ZrMoSe$_{2}$Te$_{2}$ [Pm], nanosheet, 2 layers thick
functional: r2SCAN+rVV10
work function φ: 5.02 eV

BaSrZrTiO$_{6}$ [F$\bar{4}$3m]
functional: PBEsol+U
conduction-band effective mass: 0.62 m0

Mg$_{3}$Zn$_{2}$CdS$_{3}$Se$_{3}$ [P31m]
functional: PBE
remark: doubtful: it includes the strain energy of another functional's geometry
ΔH$_{mix}$ relative to MgZnSSe (P3m1) and MgCdSSe (P3m1): -4.865 meV atom⁻¹

cementite-type Pd$_{3}$P, (010) slab, 7.4 Å thick film
functional: PBEsol
surface formation energy: 1.51 J/m^2

Li2PbMgP2O8 [P-3]
functional: HSE06@PBE
theoretical maximum gap around the Fermi energy: 6.478 eV
theoretical energy gap between occupied and unoccupied states: 6.478 eV

KLiHfN$_{2}$ [Pmm2], neutral vacant Li site (VLi), cell size N$_{atoms}$ = 30
functional: LDA
total magnetic moment per cell: 0.956 μ_B
largest atomic spin magnetic moment: 0.093 μ_B

ordered Al$_{0.25}$In$_{0.75}$P [P$\bar{4}$3m], neutral Li interstitial defect ($\mathrm{Li_{i}}$), 32-atom cell, μ$_{i}$ = μ$_{i}$(pure element)
functional: r2SCAN
ΔE$_{f}$: 0.54 eV

In2GaAlSb4 [R3m], neutral In-on-Ga antisite, 32-atom cell
functional: PBE
theoretical energy gap between occupied and unoccupied states: 0.000 eV

SnPbGe$_{2}$Se$_{4}$ [Pm]
functional: LDA
isotropic shear modulus μ (Hill approximation): 22.48 GPa
polycrystalline Young's modulus (Hill): 56.77 GPa
highest phonon frequency at q = 0 for the cell used in the calculation: 214.5 cm⁻¹
Poisson's ratio (Voigt–Reuss–Hill average): 0.263

orthorhombic platinum monosilicide [Pnma], (001) slab, 14.8 Å thick film
functional: MACE-MPA-0 (machine-learned potential)
surface formation energy: 1.39 J/m^2

PdTa2S3Se3 [Cm]
functional: PBE+D3(BJ)
electronic DOS in a window of about ±0.2 eV centered on the Fermi energy: 0.182 states/eV per atom

dithallium oxide [R$\bar{3}$m], nanosheet, layer number N = 1
functional: r2SCAN+D3(BJ)
valence band maximum below the vacuum level: 5.02 eV

SnSSe [P3m1], sheet, 1 layer
functional: r2SCAN+D3(BJ)
remark: doubtful
CBM depth below vacuum: 5.08 eV

rutile-type iridium(IV) oxide, Ga substituting for Ir (GaIr), 1 out of 8
functional: r2SCAN
substitutional energy: -2.69 eV

MoSeTe [P$\bar{3}$m1], nanosheet, 4 layers thick
functional: PBE+D2
valence band maximum below the vacuum level: 4.09 eV

CoCu [P$\bar{3}$m1], (10$\bar{1}$0) slab, 8.6 Å thick film
functional: PBE
net magnetization: 0.81 μB per atom

Ba$_{2}$YInSe$_{5}$ [Cmc2$_{1}$]
functional: LDA
theoretical band gap: 1.03 eV
observed: band gap = 2.31 eV (powder, diffuse reflectance)

orthorhombic TiNiSi [Pnma]
functional: PBE
formation energy from the elements: -0.85 eV/atom

CoCu$_{3}$ [Cmcm], (001) slab, 3.5 Å thick film
functional: PBE
electronic DOS in a window of about ±0.2 eV centered on the Fermi energy: 1.085 states/eV per atom
near-E$_{F}$ spin polarization: -68.66 %
largest atomic spin magnetic moment: 1.697 μ_B

Pb$_{3}$Cd$_{3}$Se$_{2}$STe$_{3}$ [Cm]
functional: PBEsol
remark: doubtful: it includes the strain energy of another functional's geometry
formation energy from the elements: -0.37 eV/atom

wurtzite InSb [P63mc], (11-20) surface, 4.5 Å film
functional: LDA
⟨d$_{NN}$⟩: 2.749 Å
z$_{max}$ − z$_{min}$ of the slab's atomic positions: 2.887 Å
shortest interatomic contact: 2.749 Å

CaCdNi5Zn5 [P3m1]
functional: RPBE
remark: doubtful: the cell and its end members may not have kept one structure
ΔH$_{mix}$ relative to Ca$_{2}$Ni$_{5}$Zn$_{5}$ (P$\bar{3}$m1) and Cd$_{2}$Ni$_{5}$Zn$_{5}$ (P$\bar{3}$m1): 4.865 meV atom⁻¹

ordered Si$_{0.5}$Sn$_{0.5}$ [P3m1], neutral vacant Si site (VSi) (site 2 of 3), cell size N$_{atoms}$ = 24
functional: PBEsol
average nearest-neighbor outward relaxation at the defect site: -0.324 Å
maximum change in position of a host atom: 0.539 Å

NiAs-type chromium(II) telluride, (11$\bar{2}$0) slab, 8.1 Å thick film
functional: HSE03
theoretical band gap: 0.00 eV
observed: bulk CrTe (B8_1 (NiAs type), P63/mmc): band gap = 0 eV (metallic, no gap)